crystal  symmetry  case  theory  remark  result  experiment
MgCN$_{2}$  R$\bar{3}$m, rhombohedral  -  vdW-DF3-opt1  -  cell volume per atom 10.8 Å3/atom  -
InS  R3m, rhombohedral  under biaxial strain of -1.2% in the (0001) plane  PBEsol on HSE06 bands+SOC  -  300 K electron mobility averaged over x, y and z 577.5 cm² V⁻¹ s⁻¹; average electron mobility μ$_{e}$ parallel to the strain plane at 300 K 516.5 cm² V⁻¹ s⁻¹; electron mobility perpendicular to the strained plane at 300 K 699.7 cm² V⁻¹ s⁻¹; one-third of the trace of the hole mobility tensor at 300 K 64.11 cm² V⁻¹ s⁻¹; in-plane averaged hole mobility μ$_{h}$ (strained plane, T = 300 K) 17.96 cm² V⁻¹ s⁻¹; p-type carrier mobility at 300 K, perpendicular to the plane of applied strain 156.4 cm² V⁻¹ s⁻¹  unstrained InS (Pnnm): electron mobility 50 cm²/(V s) (single crystal, 295 K, Hall mobility, Hall effect)
SrKI$_{3}$  Cmcm, orthorhombic  -  sX-LDA  -  computed energy band gap 4.20 eV  -
CaSr3S4  P4/mmm  +1.5% biaxial strain in the (100) plane  DD-RSH-CAM  -  computed E$_{g}$ (direct) 4.238 eV  -
In$_{3}$N$_{2}$  C2/m, monoclinic  -  rVV10  -  density of states within about 0.4 eV of the Fermi energy 0.169 states/eV per atom  -
antiperovskite InSc$_{3}$N  -  -  DFT-r2SCAN  -  lowest optical-branch frequency at the BZ center (negative for an imaginary mode) 153.6 cm^-1  -
rhombohedral BiBaO$_{3}$  -  under biaxial strain of +1.5% in the (11$\bar{2}$0) plane  DFT (LDA)  -  density of states within about 0.2 eV of the Fermi energy 0.075 states/eV per atom; average of the two in-plane principal stresses (tension taken as positive) 1.331 GPa  -
Pb$_{5}$CdSe$_{6}$  C2/m, monoclinic  -  DFT-HSE06  doubtful: it includes the strain energy of another functional's geometry  excess enthalpy over a mechanical mixture of Fm$\bar{3}$m PbSe and Fm$\bar{3}$m CdSe -3.272 meV atom⁻¹  -